Calculated properties

Compound & Symmetry & Case & Theory & Remark & Result & experiment \\
\hline
Cl1 Cs1 O6 Pd1 & P312 & - & GGA-PBEsol & - & G_VRH 27.04 GPa; VRH-averaged elastic modulus E 70.83 GPa; elastic modulus C11 164.7 GPa; elastic modulus C12 73.15 GPa; elastic modulus C13 20.08 GPa & - \\
Ba2 O6 Sr1 W1 & C2/m & - & HSE & - & a-axis length 10.43 Å; b-axis lattice constant 6.035 Å; length of lattice vector c 6.130 Å; D_calc 6.738 g/cm³; mean distance to the closest neighbouring atom 2.127 Å; lattice parameter β (conventional cell) 124.9 degrees & - \\
Mn2Fe3Pt3 & R3m & at 6 GPa & MACE-MPA-0 (machine-learned potential) & - & V/N 13.2 Å³/atom & - \\
Mg1 Mo1 N2 & P6₃/mmc & +3% shear strain between [11-20] and [0001] & r²SCAN & - & median optical excitation energy 4.864 eV; strain-induced change in total energy 4.986 meV per atom; τ 5.494 GPa & - \\
Cu1 In1 La1 & P6₃/mmc & on the lattice of LaZnIn & OFR2 & - & near-Fermi-level density of states (DOS, window half-width ≈ 0.2 eV) 1.029 states/eV per atom & - \\
CuBS2 & I-42d & - & HSE & - & theoretical electronic band gap 2.77 eV & optical gap 3.61 eV (at an unstated temperature, by diffuse reflectance, on a powder) \\
Bi1 Ga1 Ge1 Se1 & P3m1 & - & PET-OMat-S+D3(BJ) (machine-learned potential) & - & formation energy per atom -0.14 eV/atom & - \\
Ru4CuGa5 & P4/mmm & - & PET-MAD-S 1.6 (machine-learned potential) & - & G_VRH 76.05 GPa; VRH-averaged elastic modulus E 198.2 GPa; elastic modulus C11 260.1 GPa; elastic modulus C12 124.0 GPa; elastic modulus C13 115.2 GPa; elastic modulus C33 277.7 GPa & - \\
InBi2Te4 & R-3m & R-3m order with 20% unlike pairs & rev-vdW-DF2 & - & formation energy per atom -0.21 eV/atom & - \\
Hg1 Mg2 S1 Se3 Zn1 & Cm & at 3 GPa & GGA-PBEsol & - & V/N 23.7 Å³/atom & - \\
Cd1 O4 U1 & R3̄m & +3% biaxial strain in the (0001) plane & DD-RSH-CAM & - & theoretical min. direct gap 4.735 eV & - \\
S1 Te2 & Fmm2 & - & TASK & doubtful & near-Fermi-level density of states (DOS, window half-width ≈ 0.4 eV) 0.261 states/eV per atom & - \\
Al1 F6 Ni1 Tl1 & P312 & +1.2% biaxial strain in the (0001) plane & RS-DDH & - & net magnetic moment μ 0.22 Bohr magnetons per atom & - \\
Au1 Mn5 Pt4 & P4/mmm & spins alternating (100) planes & r²SCAN & - & near-Fermi-level density of states (DOS, window half-width ≈ 0.4 eV) 0.301 states/eV per atom; largest on-site spin moment 4.149 μ_B; energy relative to the FM-initialized state -126.7 meV per Mn atom & - \\
Al1 La4 Sb1 Se2 & P2/m & - & AM05 & doubtful: it includes the strain energy of another functional's geometry & formation energy per atom -1.29 eV/atom & - \\
Ag2 Sb1 Sc1 Se4 & Ama2 & on the lattice of Ag2SbGaSe4 & WC & - & theoretical electronic band gap 0.24 eV & - \\
Cd4 S1 Se3 Te1 Zn1 & C2 & +2.4% uniaxial strain along [010] & PET-OMAD-S (machine-learned potential) & - & strain-induced change in total energy 1.321 meV per atom; σ_uniaxial (tensile > 0) 0.673 GPa & - \\
CdBe2S2Se & R3m & - & r²SCAN & - & electron effective mass 0.28 m_e & - \\
VMo3Au2 & P1 & - & r²SCAN & - & near-Fermi-level density of states (DOS, window half-width ≈ 0.2 eV) 0.682 states/eV per atom & - \\
B4 C1 Cl6 O1 & R3m & at 2 GPa & MN12-SX & - & theoretical electronic band gap 5.39 eV & - \\
O8 Rh1 S1 Se1 & Cm & - & rev-vdW-DF2 & - & largest on-site spin moment 0.523 μ_B & - \\
Ag2 Bi1 In5 Ni2 & P3m1 & - & SevenNet-l3i5 (machine-learned potential) & - & V/N 21.7 Å³/atom & - \\
Al1 Cu1 Ni2 & P4/mmm & - & HSE & - & bulk modulus B0 175 GPa & - \\
Au5 Bi2 Co1 In2 & P3m1 & at 2 GPa & r²SCAN & - & theoretical electronic band gap 0.00 eV & - \\
Bi2 Sb2 Se3 Te3 & R3m & - & HSE & - & theoretical min. direct gap 0.517 eV & - \\
ScSbSe3 & P21/m & +1.6% biaxial strain in the (001) plane & r2SCAN+D3(BJ) & - & reciprocal of the direction-averaged inverse hole effective mass 0.560 m_e; strain-induced change in total energy 3.855 meV per atom; direction-averaged in-plane stress σip (positive for tension) 1.444 GPa & - \\
Co1 In2 Ni3 & Cm & - & HSEsol & - & near-Fermi-level density of states (DOS, window half-width ≈ 0.4 eV) 0.290 states/eV per atom; DOS spin polarization near EF -8.45 %; largest on-site spin moment 1.887 μ_B & - \\
Mn6 Mo2 Si3 W1 & C2/m & - & r²SCAN & - & V/N 11.9 Å³/atom & - \\
Ga2 Mg1 N4 Sn1 & Pmm2 & - & HSE & - & D_calc 5.856 g/cm³; mean distance to the closest neighbouring atom 1.978 Å; a-axis length 3.455 Å; b-axis lattice constant 4.542 Å; length of lattice vector c 6.116 Å; mean bond length between the Ga site and its 5 nearest neighbours 2.120 Å & - \\
Ge3 Li4 Sr1 & P4/mmm & - & GGA-PBEsol & - & near-Fermi-level density of states (DOS, window half-width ≈ 0.2 eV) 0.444 states/eV per atom & - \\
Pd1 Ta6 V2 & Immm & +0.5% uniaxial strain along [010] & BEEF-vdW & - & near-Fermi-level density of states (DOS, window half-width ≈ 0.2 eV) 0.929 states/eV per atom; strain-induced change in total energy 0.269 meV per atom; σ_uniaxial (tensile > 0) 0.946 GPa & - \\
Ca1 Hg1 K1 Sb1 & P4̄3m & - & DD-r2SCANH & - & theoretical min. direct gap 1.509 eV & - \\